Computed values

tetragonal SrMnRhGe2(1 0 0) slab (space group I-4m2), d_slab = 6.2 Å | HSE | total magnetic moment per atom 0.72 Bohr magnetons per atom
Nb5Mn4Ru (space group P4/mmm), (110) surface, 4.3 Å film | r²SCAN | total magnetic moment per atom 0.67 Bohr magnetons per atom
Co6BPb2 (space group Fm-3m) | LDA | total magnetic moment per atom 0.35 Bohr magnetons per atom
monoclinic V2IrTe6 (space group C2/m) | HSE | total magnetic moment per atom 0.41 Bohr magnetons per atom
Mn2Ir, (010)-oriented film, ≈7 Å thick, Ir → Ru substitution at the outermost Ir sites | r²SCAN | total magnetic moment per atom 2.68 Bohr magnetons per atom
cubic ScIrCoSn (space group F-43m) | GGA-PBEsol | total magnetic moment per atom 0.26 Bohr magnetons per atom
trigonal TbAl2Ge2(11-20) slab (space group P-3m1), d_slab = 4.2 Å | GGA-PBEsol | total magnetic moment per atom 1.14 Bohr magnetons per atom
orthorhombic MoSi3C4 (space group Fmm2) | LDA | total magnetic moment per atom 0.00 Bohr magnetons per atom
CuMnBiSe3 (space group P21/m), (010) surface, 3.9 Å film | r²SCAN+rVV10 (remark: not the ground state) | total magnetic moment per atom 0.83 Bohr magnetons per atom
V2Ti2O7 (space group P-1), (010) surface, 5.0 Å film | GGA-PBEsol | total magnetic moment per atom 0.36 Bohr magnetons per atom
PdTe (palladium monotelluride), (11-20)-oriented film, ≈10 Å thick, Pd → Fe substitution at the outermost Pd sites | LDA | total magnetic moment per atom 0.35 Bohr magnetons per atom
orthorhombic Rh6NiPt (space group Cmmm) | GGA-PBEsol (remark: doubtful: it relaxed to a cell whose proportions differ from the given one's by over 8%) | total magnetic moment per atom 0.10 Bohr magnetons per atom
tetragonal TaCoAl2(1 1 0) slab (space group P4/mmm), d_slab = 12.0 Å | GGA-PBEsol | total magnetic moment per atom 0.07 Bohr magnetons per atom
monoclinic Nb2Co7(0 0 1) slab (space group C2/m), d_slab = 5.8 Å | HSE03 | total magnetic moment per atom 1.54 Bohr magnetons per atom
FeCu4SeS3 (space group Cm) | HSE | total magnetic moment per atom 0.44 Bohr magnetons per atom
tetragonal NiNbGe2(1 0 0) slab (space group P4/nmm), d_slab = 11.0 Å | GGA-PBEsol | total magnetic moment per atom 0.00 Bohr magnetons per atom
orthorhombic VZn5Pt3 (space group Imm2) | r²SCAN+rVV10 | total magnetic moment per atom 0.24 Bohr magnetons per atom
orthorhombic U2TlSe6 (space group Immm) | r²SCAN | total magnetic moment per atom 0.47 Bohr magnetons per atom
Co4Zn (space group I4/m), (110) surface, 11.8 Å film | HSE (remark: doubtful: the cells may be in different spin or electronic states, so their differences needn't come from the stated change) | total magnetic moment per atom 1.55 Bohr magnetons per atom
tetragonal MnCoNi2(1 0 0) slab (space group I4/mmm), d_slab = 6.9 Å | LDA | total magnetic moment per atom 1.34 Bohr magnetons per atom
Co8In (space group I4/mmm), (001) surface, 7.1 Å film | HSE (remark: doubtful: the cells may be in different spin or electronic states, so their differences needn't come from the stated change) | total magnetic moment per atom 1.62 Bohr magnetons per atom
hexagonal FeCo3Ni3 (space group P63/m) | GGA-PBEsol | total magnetic moment per atom 1.33 Bohr magnetons per atom
cubic CrIrGa2(1 1 0) slab (space group Fm-3m), d_slab = 10.7 Å | WC | total magnetic moment per atom 0.80 Bohr magnetons per atom
CrMoFe (space group Cmmm) | SCAN+rVV10 (remark: doubtful) | total magnetic moment per atom 0.62 Bohr magnetons per atom
monoclinic Li3OsO4 (space group C2/m) | r²SCAN+D3(BJ) (remark: not the ground state) | total magnetic moment per atom 0.29 Bohr magnetons per atom
CuB2C8N8 (space group C2/m) | r²SCAN+D3(BJ)-ATM | total magnetic moment per atom 0.05 Bohr magnetons per atom
orthorhombic Mn3Re3Cd2Ge4 (space group Cmmm) | r²SCAN | total magnetic moment per atom 0.86 Bohr magnetons per atom
cubic GdNi4In (space group F-43m) | r²SCAN | total magnetic moment per atom 1.14 Bohr magnetons per atom [expt.: saturation moment per atom 1.15 μB (powder, 2 K, SQUID magnetometry)]
beta-bismuth ferrite(0 0 1) slab (space group Pnma), d_slab = 5.4 Å | LDA (remark: not the ground state) | total magnetic moment per atom 0.79 Bohr magnetons per atom
hexagonal DyCd2 (space group P6/mmm) | GGA-PBEsol | total magnetic moment per atom 1.57 Bohr magnetons per atom
tetragonal Co2AgCu(1 0 0) slab (space group I4/mmm), d_slab = 7.1 Å | r²SCAN | total magnetic moment per atom 0.97 Bohr magnetons per atom
V2MnRu3 (space group P4/mmm), (101) surface, 5.7 Å film | GGA-PBEsol (remark: not the ground state; doubtful) | total magnetic moment per atom 0.44 Bohr magnetons per atom